First-principles data

anticotunnite Li2O; r²SCAN; average volume per atom: 7.6 Å³/atom; vs experiment: Li2O (Fm-3m): volume = 8.23 Å³/atom (diffraction)
MgO2Zn (space group P3m1), neutral oxygen vacancy defect, site 1a at 0 0 0.61, O-rich; r²SCAN; formation energy before geometry optimization: 4.96 eV; total moment difference (final − initial): 0.0 μB
BaO12Sr3Ti4 (space group I4mm), neutral barium vacancy defect, Ba-rich; r²SCAN; formation energy before geometry optimization: 9.99 eV; total moment difference (final − initial): 0.0 μB
CaGe2Rh2(101) (space group I4/mmm), half a plane of Ca termination above Rh; r²SCAN; work function φ: 3.46 eV